crystal & symmetry & case & theory & calculated bandgap energy [eV] & experimental value \\
\hline
C6H2B2Br2Se4 & P-1 & on the lattice of C6H2B2Cl2Se4 & r²SCAN+D3(BJ)-ATM & 3.24 & - \\
Na3VTe4 & R3m & at 6 GPa & DFT-HSE06 & 0.52 & - \\
Pt2In & Fm-3m & at 15 GPa & DFT-HSE06 & 0.00 & - \\
CuO & Cmce & - & r²SCAN+rVV10 & 0.00 & - \\
antiperovskite Co4N & - & -1% [001] uniaxial strain & PBEsol+DMFT & 0.00 & - \\
TaSb & P213 & - & rev-vdW-DF2 & 0.00 & - \\
Ru2BiO6 & P-31m & +2% biaxial strain in the (0001) plane & DFT-r2SCAN & 0.00 & - \\
Al4SiC4 & P63mc & +1% uniaxial strain along [0001] & DFT-HSE06 & 1.93 & unstrained Al4SiC4 (hexagonal, P63mc): band gap 2.4 eV (single crystal, UV-Vis-NIR transmittance) \\